DFT results

Task: estimate the r2SCAN+rVV10 result for monoclinic PbS4SnTl2 (space group P2_1, monoclinic).
Answer: calculated minimum direct band gap 1.58 eV

Q: What does DFT (r2SCAN) give for triclinic Ca(ClO4)2 (calcium perchlorate) (space group P-1, triclinic)?
A: The atomic volume is 14.8 Å^3/atom.
In the lab, Ca(ClO4)2 (Pbca) shows a volume of 13.46 Å³/atom (295 K, diffraction).

Task: estimate the r2SCAN+U result for monoclinic AgCuLiMnO4 (space group Pm, monoclinic).
Answer: ΔH_f -1.39 eV atom⁻¹

Q: What does r2SCAN+rVV10 give for monoclinic Au2Br5Cl2Rb (space group C2/c, monoclinic)?
A: The magnetization M is 0.00 μB per atom.